Simulation summary

Within optB88-vdW, GaLuY2N in P4/mmm, No. 123 is found to have a density of states within about 0.2 eV of the Fermi level of 0.379 states/eV per atom.
Within PET-OMAD-S (machine-learned potential), ilmenite-type SnCaO3 (ε_biax = -1% in the (0001) plane) is found to have an energy relative to the unstrained cell of 2.348 meV/atom and a mean in-plane stress, positive in tension of -2.838 GPa.
Within SevenNet-0 (machine-learned potential), kesterite-type SnCu2MgSe4 (under +1.5% shear between [110] and [001]) (remark: without LO-TO splitting) is found to have a top optical phonon of 256 cm-1.
Si2ClF5 in I4mm was studied in r2SCAN, where its calculated smallest direct gap equals 4.720 eV.
Within PBEsol, AlGaO3 in R3c, No. 161 is found to have an elastic constant C33 of 391.9 GPa, an elastic constant C44 of 109.1 GPa, a Poisson's ratio (Hill average) of 0.273, a longitudinal speed of sound in a polycrystal of 8.640 km/s, a transverse speed of sound in a polycrystal of 4.828 km/s and an elastic Debye temperature of 766.1 K.
Within r2SCAN, Fe2LaCaC2 in Imma, No. 74 is found to have a volume of 16.5 Å³/atom.
Measurements on SnS (Pnma) find a band gap of 1.16 eV (orthorhombic (GeS-type, Pnma), single crystal, 20 K, x-polarised optical absorption). α-SnS was studied in r2SCAN, where its calculated band gap equals 1.15 eV.
Within rev-vdW-DF2, WNb2B6 in R-3m, No. 166 is found to have an energy of formation of -0.51 eV/atom.
GaAl2PBi2 in P3m1 was studied in PBEsol, where its bulk modulus equals 50 GPa.
Within HSE06, AlCo3Zr2 in R-3m, No. 166 is found to have a density of states within about 0.2 eV of the Fermi level of 0.441 states/eV per atom, a shear modulus (Hill average) of 73.15 GPa, a Young's modulus (Hill average) of 190.9 GPa, an elastic constant C11 of 286.6 GPa, an elastic constant C12 of 55.34 GPa and an elastic constant C13 of 118.8 GPa.
Within PBEsol, InRbO2 in R-3m, No. 166 (fixed KInO2 cell) is found to have a static permittivity of 10.0.
Experimentally, HgCN2 (P21/c) has a volume of 15.25 Å³/atom (diffraction). Within rVV10, HgCN2 in P21/c, No. 14 is found to have a volume of 15.7 Å³/atom.
Within r2SCAN, Al2B4N5P in R3, No. 146 is found to have an elastic constant C13 of 85.15 GPa, an elastic constant C33 of 349.7 GPa, an elastic constant C44 of 91.25 GPa, a Poisson's ratio (Hill average) of 0.239, a longitudinal speed of sound in a polycrystal of 11.37 km/s and a transverse speed of sound in a polycrystal of 6.659 km/s.
Within OFR2, Ir2Ta2La in Fmmm, No. 69 is found to have a volume of 20.9 Å³/atom.
Within LDA, HgI in I4/mmm is found to have a calculated smallest direct gap of 1.921 eV.
HgZn2Se2Te in Cm, No. 8 (under +0.75% shear between [100] and [010]) was studied in Stillinger-Weber (force field), where its lowest optical phonon at the zone centre (negative if imaginary) equals 45.56 cm⁻¹.